Simulation summary

Calculations on the (1 1 1) K2S surface (space group Fm-3m) (12.9 Å thick film) with GGA-PBEsol (remark: doubtful: it includes the strain energy of another functional's geometry) yield a surface formation energy of 0.20 J/m².
Calculations on ZrP2 (space group Pnma) with BLYP (remark: doubtful: it includes the strain energy of another functional's geometry) yield an E_form of -0.81 eV atom⁻¹.
With r²SCAN, we obtain for KF (space group Fm-3m) a calculated electronic band gap of 6.63 eV. Measurements on it find a band gap of 10.7 eV (rocksalt).
Calculations on a sheet of MoSSe (space group P-3m1) (4 layers) with HSE06@PBE yield an electron affinity χ of 4.33 eV.
Calculations on β-Pt2Si with GGA-PBEsol yield an E_form of -0.67 eV atom⁻¹. Experimentally, Pt2Si (I4/mmm) has a formation enthalpy of -190 kJ/mol (298.15 K, calorimetry).
Calculations on a neutral O vacancy (site 2 of 3) in PbSn3O8 (space group Cmmm) (24-atom cell) with HSEsol yield a calculated width of the largest electronic gap close to EF of 2.156 eV and a calculated energy gap between occupied and unoccupied states of 2.156 eV.
With r²SCAN, we obtain for a neutral In vacancy (site 5 of 6) in In6AlPAs6 (space group P1) (28-atom cell) an average outward movement of the atoms coordinating the defect site of -0.256 angstrom and a largest displacement of a host atom of 0.371 angstrom.
Calculations on a Cd_In center (site 3 of 6) in In2NAs (space group P3m1) (dopant: Cd, 16.7%) with GGA-PBEsol yield a lattice parameter along the a axis of 3.834 angstrom, a lattice parameter c of 19.94 angstrom, a mean dopant-site bond length (CN = 4) of 2.277 angstrom and an atomic volume change ΔΩ/Ω0 of -0.377 %.
Calculations on a V_Al[0] center in AlCu (space group R-3m) (32-atom simulation cell) with GGA-PBE yield a mean density of states in a window of roughly ±0.4 eV centred on EF of 0.353 states/eV per atom.
With GGA-PBE, we obtain for the (11-20) alpha-Zr surface (8.1 Å thick film) a mean nearest-neighbour (NN) spacing of 3.045 angstrom, a film thickness (nucleus to nucleus) of 6.149 angstrom and a minimum distance between any two atoms of 3.037 angstrom.
With GGA-PBEsol, we obtain for zinc-blende SiGe (space group F-43m) a crystal density of 3.897 g/cm³, a mean nearest-neighbour (NN) spacing of 2.406 angstrom, an average distance between Ge and its 4 nearest neighbours of 2.406 angstrom and an average distance between Si and its 4 nearest neighbours of 2.406 angstrom.
Calculations on the (0001) ScCd3 surface (space group P6_3/mmc) (9.8 Å thick film) with GGA-PBEsol (remark: doubtful) yield a mean density of states in a window of roughly ±0.2 eV centred on EF of 0.693 states/eV per atom.
Calculations on a W_Nb center (site 2 of 3) in ordered Ta0.5Nb1.5VN3 (space group P3m1) (dopant: W, 11.1%) with GGA-PBE yield a mean density of states in a window of roughly ±0.4 eV centred on EF of 0.146 states/eV per atom.
Calculations on ordered In0.5Ga0.5Se (space group P1) with PBE+D3(BJ) yield a crystal density of 5.892 g/cm³, a mean nearest-neighbour (NN) spacing of 2.542 angstrom, an average distance between In and its 4 nearest neighbours of 2.688 angstrom and an average distance between Ga and its 4 nearest neighbours of 2.548 angstrom.
Calculations on a Ta_Nb center in NbWS4 (space group P-6m2) (1-in-4 replacement) with GFN1-xTB (tight binding) yield a mean density of states in a window of roughly ±0.4 eV centred on EF of 0.468 states/eV per atom.
With r2SCAN+SOC, we obtain for a 2D slab of SnCuO2 (space group P4mm) (number of layers: 1) (remark: doubtful) an electron work function of 5.10 eV.